Computed values

We ran r²SCAN on K2InBO4 (space group F-43m) and found that its volume is 15.9 Å³ per atom.
When B3 MgSe is calculated with PBEsol+D3(BJ), the volume is 25.9 Å³ per atom.
We ran HSE06@PBE on a sheet of W2SSe3 (remark: doubtful) and found that its electron affinity is 3.47 eV.
When MgCdGe2O4 (space group Pm) (on the lattice of MgCdSn2O4) is calculated with r²SCAN (remark: doubtful), the electron effective mass is 0.76 electron masses.
When GaInAs2 (space group P4/mmm) is calculated with PW91, the density of states within about 0.2 eV of the Fermi level is 0.372 states/eV per atom and the mean Fermi velocity is 9.095 10⁵ m/s.
When CrNbCN (space group R3m) is calculated with SCAN, the volume is 10.0 Å³ per atom.
We ran PBE+D3(BJ) on Mo2SSe2Te (space group Cm) and found that its formation energy is -0.63 eV per atom.
When TiNbCu4 (space group Amm2) ((001)-plane biaxial strain: +1%, cell clamped out of plane) is calculated with r²SCAN, the mean distance to the nearest neighbour is 2.585 Å, the shortest distance from Cu to its first shell of neighbours is 2.562 Å and the longest distance from Cu to its first shell of neighbours is 2.930 Å.
We ran GGA-PBEsol on Al3BP4 (space group Cm) and found that its calculated band gap is 0.79 eV.
We ran AM05 on Cu6GaBi (space group Pmm2) and found that its calculated band gap is 0.00 eV.
When fluorite-type PtAl2 (space group Fm-3m) is calculated with GGA-PBEsol, the volume is 17.2 Å³ per atom. Experimentally, it has a volume of 17.20 Å³/atom (diffraction).
When In4P3As (space group Cm) is calculated with SCAN, the electron effective mass is 0.03 electron masses.
When ordered Sn0.5Ge0.5O2 (space group Cmmm) (uniaxial strain ε = +1.5% along [100]) is calculated with CHGNet 0.3.0 (machine-learned potential), the energy relative to the unstrained cell is 2.193 meV/atom and the uniaxial stress, positive in tension is 4.063 GPa.
When CuGaTi2Se6 (space group P4/mmm) is calculated with r²SCAN (remark: doubtful), the density of states at the Fermi level is 0.363 states/eV per atom.
When a 2D sheet of ordered Hg0.5Zn0.5I2 is calculated with HSE06@PBE, the calculated smallest direct gap is 2.103 eV.
When Mo is calculated with r²SCAN, the volume is 15.7 Å³ per atom. Measurements on it find a volume of 15.57 Å³/atom (diffraction).
We ran EAM (force field) on CoFe (space group Pm-3m) and found that its volume is 11.4 Å³ per atom. As measured, it has a volume of 11.66 Å³/atom (diffraction).
We ran r²SCAN on ordered PbS0.375Se0.625 (space group Pmmm) and found that its formation energy is -0.67 eV per atom.
When Ga4P2AsSb (space group P-42m) is calculated with SevenNet-0 (machine-learned potential), the bulk modulus is 61 GPa.
We ran MACE-MPA-0 (machine-learned potential) on GePb7C7Sn (space group P3m1) and found that its bulk modulus is 67 GPa.
When GaAl2B3N6 (space group P3m1) (+1.5% shear strain between [11-20] and [1-100]) is calculated with GGA-PBEsol (remark: without LO-TO splitting), the highest zone-center phonon is 1206 cm⁻¹.
When ZrGeO4 (space group I-4m2) is calculated with GGA-PBEsol (remark: without LO-TO splitting), the highest zone-center phonon is 717 cm⁻¹. In the lab, ZrGeO4 (I41/a) shows a highest zone-centre phonon of 802 cm⁻¹ (powder, Raman spectroscopy).
When LiNbO3 (space group C2/m) (+0.8% uniaxial strain along [010]) is calculated with rev-vdW-DF2, the calculated band gap is 3.55 eV. In the lab, unstrained LiNbO3 (trigonal, R3c) shows a band gap of 4.2 eV (single crystal).
When IrMn (space group P4/mmm) is calculated with GGA-PBEsol, the magnetic moment is 0.00 μB per atom.
We ran Tersoff (force field) on a 2D sheet of BN (isotropic in-plane strain of +3%) (remark: without LO-TO splitting) and found that its highest zone-center phonon is 1485 cm⁻¹.
When HfGe2Si3N8 (space group C2) ((001)-plane biaxial strain: -2%) is calculated with GGA-PBEsol (remark: doubtful), the hole mass (harmonic mean over directions) is 1.431 m_e.
When TlBiO3 (space group Pm-3m) is calculated with r²SCAN, the density of states within about 0.2 eV of the Fermi level is 0.398 states/eV per atom, the shear modulus (Hill average) is 63.88 GPa, the Young's modulus (Hill average) is 162.7 GPa, the elastic constant C11 is 233.4 GPa, the elastic constant C12 is 62.48 GPa and the elastic constant C44 is 52.50 GPa.
We ran GGA-PBEsol on InAl2N3 (space group P3m1) (in the unit cell of GaAl2N3) and found that its calculated smallest direct gap is 1.410 eV.
We ran DFT-LDA on Zr4AlN3 (space group P63/mmc) and found that its density of states within about 0.4 eV of the Fermi level is 0.257 states/eV per atom.
When HfTaNb2N4 (space group P3m1) is calculated with PET-MAD-S 1.6 (machine-learned potential), the bulk modulus is 249 GPa.
We ran EAM (force field) on Mo2Ag2Cu (space group I4mm) (remark: doubtful: it relaxed to a cell whose proportions differ from the given one's by over 8%) and found that its shear modulus (Hill average) is 36.57 GPa, its Young's modulus (Hill average) is 99.76 GPa, its elastic constant C11 is 192.1 GPa, its elastic constant C12 is 72.87 GPa, its elastic constant C13 is 107.7 GPa and its elastic constant C33 is 140.9 GPa.
We ran PET-OMAD-S (machine-learned potential) on Hf2TaNbC4 (space group P4mm) and found that its energy relative to the P4/mmm order is 9.210 meV/atom.